double perovskite Ba2DySbO6: calculated and measured properties

Band gap
- calculated, MS1: 0.00 eV
- calculated, PBEsol: 0.00 eV
- calculated, PBEsol+SOC: 0.00 eV
- calculated, LDA: 0.00 eV
- calculated, GAM: 0.00 eV
- calculated, r2SCAN: 0.00 eV
- calculated, MS0: 0.00 eV
- lab: 4.52 eV (UV-Vis reflectance)

Volume
- calculated, PBEsol: 14.89 Å³/atom
- calculated, PBE: 15.4 Å³/atom
- calculated, MS1: 15.22 Å³/atom
- calculated, MS0: 15.13 Å³/atom
- calculated, r2SCAN: 15.02 Å³/atom
- calculated, MACE-MPA-0 (machine-learned potential): 15.45 Å³/atom
- calculated, GAM: 15.69 Å³/atom
- lab: 14.98 Å³/atom (diffraction)

Density
- calculated, PBEsol: 7.301 g/cm³
- calculated, r2SCAN: 7.25 g/cm³
- calculated, PBE: 7.06 g/cm³
- lab: 7.259 g/cm³ (cubic)

Lattice constant a
- calculated, PBEsol: 8.415 Å
- lab: 8.431 Å (diffraction)

Static dielectric constant
- calculated, r2SCAN: 21.8
- lab: 17 (polycrystal, 97% dense, dielectric measurement at 3 MHz)